DFT results

crystal; space group; system; functional; remark; result; measured
YWN3; Pmc21; -; HISS; -; theoretical lowest direct band-gap energy E_dir 3.535 eV; -
CsK3Au2Bi2; Pm; -; HSE; -; electron effective mass m* 0.25 m_0; -
Co5Ni; P4/mmm; -; optB88-vdW; doubtful: it includes the strain energy of another functional's geometry; formation energy 0.01 eV atom⁻¹; -
Ra2AsI; R-3m; -1% uniaxial strain along [11-20]; r²SCAN; -; theoretical E_g 1.53 eV; -
SrCaBr2; R-3m; -3% uniaxial strain along [1-100]; HSE; -; average volume per atom 43.4 Å³/atom; -
Lu2TaNbO8; I-4; -; r²SCAN; doubtful: the cell and its end members may not have kept one structure; energy of mixing ΔE_mix (reference states: LuNbO4 and LuTaO4, both in space group I41/a) 0.106 meV per atom; -
half-Heusler TiPtGe; F-43m; at 3 GPa; r²SCAN; -; "unit-cell parameter a 5.916 angstrom; crystal density 10.12 g/cc; mean NN distance 2.562 angstrom; shortest center-to-vertex distance in the Ge coordination polyhedron 2.562 angstrom; maximum first-shell bond length around germanium 2.562 angstrom; volumetric change -1.697 %"; TiPtGe (F-43m) at ambient pressure: a = 5.935 Å (powder, diffraction)
LiYPtSi; F-43m; -; GGA-PBEsol; -; "C44 38.92 GPa; ν_VRH 0.351; longitudinal sound velocity v_l (polycrystalline) 4.539 km s⁻¹; transverse elastic wave velocity in the polycrystal 2.174 km s⁻¹; elastic Debye temperature θ_D 287.2 K"; -
Mg2HgO3; Pmmm; -; GGA-PBEsol; -; average DOS within approximately ±0.4 eV of the Fermi level 0.091 states/eV per atom; -
BaAuZn2; R3m; -; GGA-PBEsol; -; "lowest zone-centre optic mode frequency (negative when imaginary) 52.43 cm^-1; ab-plane electron-phonon resistivity at 300 K 25.75 μΩ cm; 300 K lattice-scattering resistivity along c 78.83 μΩ cm; electron-phonon coupling strength λ 0.686; electron mean free path (EMFP) at 300 K 4.640 nm"; -
LaPt5Al2; I4/mmm; -; optB88-vdW; -; average volume per atom 17.1 Å³/atom; -
Pt4NbW3; I4/mmm; -; r²SCAN; doubtful; average DOS within approximately ±0.2 eV of the Fermi level 0.650 states/eV per atom; -
KO2Cl; C2/c; -; r²SCAN; -; average volume per atom 19.6 Å³/atom; KO2Cl (Cmcm): volume 18.07 Å³/atom (293 K, diffraction)
Nb6AlGa; Pm-3; -; LDA; doubtful: it includes the strain energy of another functional's geometry; formation energy -0.18 eV atom⁻¹; -
Be3Hg2Se3Te2; Cm; -; PET-OMat-S (machine-learned potential); -; lowest zone-centre optic mode frequency (negative when imaginary) 15.40 cm^-1; -
Sn3S2Se2Te2; P3m1; -; PET-OMAD-S (machine-learned potential); doubtful: it includes the strain energy of another functional's geometry; formation energy -0.25 eV atom⁻¹; -